First-principles data

SOGGA run on trigonal Zn2Cu2Sr3Sb4 (P-3m1) finished: lowest q = 0 optical phonon frequency ν_opt (minus sign if imaginary) = 19.73 cm-1
PBEsol run on tetragonal Pd6CoFe (P4/mmm), at 2.5 GPa finished: volume = 13.7 Å3/atom
PBEsol run on tetragonal SiC (P-4m2), +0.5% biaxial strain in the (001) plane finished: electronic DOS in a window of about ±0.2 eV centered on the Fermi energy = 0.250 states/eV per atom
PET-OMAD-S (machine-learned potential) run on L12 Pd3Sn (Pm-3m), -1.5% biaxial strain in the (111) plane finished: volume = 15.4 Å3/atom [experimental value: unstrained Pd3Sn (Pm-3m): volume = 15.71 Å³/atom (diffraction)]
HSE06 run on CaIrGaSn (Cmc21), at 1 GPa finished: electronic DOS in a window of about ±0.2 eV centered on the Fermi energy = 0.367 states/eV per atom
HSE12s run on tetragonal BiAgSr2 (P4/mmm), started as P4/mmm (form 2) finished: electronic DOS in a window of about ±0.2 eV centered on the Fermi energy = 0.241 states/eV per atom, avg. Fermi velocity v_F = 6.397 10⁵ m/s
PET-MAD-S 1.6 (machine-learned potential) run on trigonal Si3GeC4 (P3m1) finished: relative energy vs. the Cm ordering with 42% heteroatomic pairs = 4.045 meV atom⁻¹
vdW-DF2 run on In3GaSe3S (R3m), +1.2% shear strain between [11-20] and [0001] finished: calculated direct band gap = 0.338 eV
PBEsol run on LaFe2Sn (P63/mmc) finished: electronic DOS in a window of about ±0.2 eV centered on the Fermi energy = 0.977 states/eV per atom, spin polarization near the Fermi level = -18.76 %, largest single-site spin moment (m_max) = 1.848 μB, MCA energy (positive for easy-axis anisotropy) = 0.256 meV atom⁻¹, MAE per unit volume (positive for easy-axis anisotropy) = 1.988 MJ/m³, orbital magnetic moment μ_L of the most magnetic species = 0.054 μB
PBEsol run on trigonal FeAcO6Cl (P312) finished: volume = 12.7 Å3/atom
HSE06+D3 run on C6H8B2O4 (P-1), +2.4% biaxial strain in the (010) plane finished: calculated direct band gap = 4.487 eV, E_strained − E_unstrained = 0.632 meV atom⁻¹, mean in-plane stress (negative in compression) = 0.703 GPa
AM05 run on Nb2MoAl7Co (Cm) finished: calculated electronic band gap = 0.00 eV
PBEsol run on orthorhombic WScN3 (Pmc21) finished: lowest q = 0 optical phonon frequency ν_opt (minus sign if imaginary) = 86.64 cm-1, energy at which optical absorption first reaches 10 per micrometre = 2.284 eV, power reflection coefficient at 589 nm = 37.91 %, 589 nm refractive index = 4.191, optical extinction coefficient at a wavelength of 589 nm = 0.236, 193 nm refractive index = 1.887
PBEsol run on tetragonal Zn3Au4Ti (I4/mmm) finished: volume = 15.7 Å3/atom
PBEsol run on Ru (Fm-3m), -1% biaxial strain in the (111) plane finished: volume = 13.2 Å3/atom [experimental value: unstrained Ru (P63/mmc): volume = 13.55 Å³/atom (diffraction)]
HSE06 run on UCoP2 (P4/nmm), +1% uniaxial strain along [001] finished: calculated electronic band gap = 0.00 eV